At the r2SCAN meta-GGA level, Ba2Au7Zn12 (space group P-6) shows a volume of 18.6 Å³/atom.
At the r2SCAN meta-GGA level, VCo2Ni (space group No. 166) shows a volume of 10.9 Å³/atom.
At the r2SCAN+rVV10 level, La12Co5Ni (space group No. 12) shows a volume of 30.0 Å³/atom.
According to r2SCAN+rVV10, Na2PaHfTe4 (space group P2/m) has a volume of 29.2 Å³/atom.
At the r2SCAN meta-GGA level, Ba4Po3O10 (space group No. 139) shows a volume of 17.9 Å³/atom.
At the r2SCAN meta-GGA level, HoCrO4F (space group No. 12) shows a volume of 14.7 Å³/atom.
According to r2SCAN+rVV10, NH4BF4 (space group No. 62) has a volume of 8.4 Å³/atom. Measurements on it find a volume of 9.42 Å³/atom (140 K, diffraction).
According to r2SCAN meta-GGA, YSc4Ni5 (space group P4/mmm) has a volume of 16.2 Å³/atom.
At the r2SCAN+rVV10 level, La8GeSb5 (space group No. 82) shows a volume of 31.9 Å³/atom.
At the r2SCAN meta-GGA level, YZnAsO (space group No. 166) shows a volume of 17.4 Å³/atom.
According to r2SCAN meta-GGA, Mg4PdAg (space group No. 216) has a volume of 19.0 Å³/atom.
According to r2SCAN meta-GGA, Ir2Zn2B (space group No. 63) has a volume of 12.7 Å³/atom. Experimentally, Ir2Zn2B (Cmcm) has a volume of 12.73 Å³/atom (diffraction).